Computed values

crystal  symmetry  system  measured  functional  remark  result
CsRbAgAsCl6  F-43m  -  -  DFT-PBEsol  -  directional harmonic mean hole mass ⟨1/m_h*⟩⁻¹ 0.359 m₀
PdNiSi4  R-3m  -  -  DFT-PBEsol  -  mean atomic volume 14.5 Å^3/atom
SrGa2  P6/mmm  +0.8% uniaxial strain along [1-100]  -  DFT-PBEsol  -  mean atomic volume 25.4 Å^3/atom
In  I4/mmm  -  volume = 26.14 Å³/atom (diffraction)  optB86b-vdW  -  mean atomic volume 26.5 Å^3/atom
NaMgNdHg  F-43m  -  -  MS2  not the ground state  E_f -0.08 eV per atom
Ba2TiSnO6  Pmm2  at 9 GPa  -  revPBE  -  average electron effective mass 0.35 m₀
spinel MnCr2S4  Fd-3m  -  saturation moment per atom = 0.1857 μB (powder, 4.2 K, magnetisation)  DFT-PBE  not the ground state; doubtful  magnetization M 1.57 μ_B/atom
Al2PSb  Ima2  -  -  HSE06@PBE  -  calculated bandgap 0.89 eV
HfSiC2  P3m1  -  -  DFT-PBEsol  -  E_f -0.09 eV per atom
MgRuP2  R3m  in the CdRuP2 lattice  -  DFT (r2SCAN)  -  average distance from each atom to its closest neighbor 2.308 Å; mean Mg-site bond distance (CN = 4) 2.530 Å
KSrHfBiO6  F-43m  -  -  PET-OMAD-S (machine-learned potential)  -  mean atomic volume 14.0 Å^3/atom
AlB2-type TiB2  P6/mmm  -  formation enthalpy = -324.1 kJ/mol, or -1.12 eV/atom (hexagonal)  PET-OMAD-S (machine-learned potential)  -  E_f -1.13 eV per atom
Ge5Si3  P3m1  -2.4% uniaxial strain along [11-20]  -  DFT-PBEsol  -  avg. transverse strain ε_T 0.514 %
rhombohedral perovskite KNbO3  -  Cc input geometry  -  DFT (LDA)  doubtful: it includes the strain energy of another functional's geometry  total energy with respect to the R3m structure 0.13 meV per atom
MnVAsSb  P3m1  -  -  WC  doubtful: it includes the strain energy of another functional's geometry  E_f -0.15 eV per atom
CoSO4  Cmcm  ferromagnetic  -  r2SCAN+rVV10  -  calculated bandgap 1.55 eV
RbCdSb  P4/nmm  +1.2% biaxial strain in the (001) plane  -  DFT (LDA)  -  wavenumber of the lowest-lying optical phonon at the Brillouin zone centre (negative if imaginary) 33.73 cm^-1
SnZrTi2O8  P-4m2  -  -  MACE-MPA-0 (machine-learned potential)  without LO-TO splitting  highest phonon wavenumber at q = 0 (without LO–TO splitting) 681 cm^-1
YNi2B2C  I4/mmm  -  band gap = 0 eV (a metal, no gap)  RPBE  -  calculated bandgap 0.00 eV
TaSiC2  P3m1  P3m1 configuration, 38% heteroatomic pairs  -  PET-OMAD-S (machine-learned potential)  -  mean atomic volume 12.2 Å^3/atom
TiCr4C5  R-3m  -  -  DFT-PBEsol  -  D_calc 6.112 g/cm^3; average distance from each atom to its closest neighbor 2.031 Å; lattice parameter along the a axis 2.898 Å; cell length c 35.41 Å; mean Ti-site bond distance (CN = 6) 2.108 Å
HfZrTaN3  P3m1  under an applied pressure of 10 GPa  -  DFT-PBE  -  density of states within about 0.4 eV of the Fermi energy 0.353 states/eV per atom
PtIn4  Im-3m  -  -  DFT (LDA)  -  E_f -0.08 eV per atom
Sn4C3Ge  P3m1  under an applied pressure of 4 GPa  -  rev-vdW-DF2  -  lattice parameter along the a axis 3.657 Å; cell length c 12.61 Å; D_calc 6.636 g/cm^3; average distance from each atom to its closest neighbor 2.235 Å; shortest bond length from C to its first coordination sphere 2.182 Å; maximum first-shell bond length around carbon 2.218 Å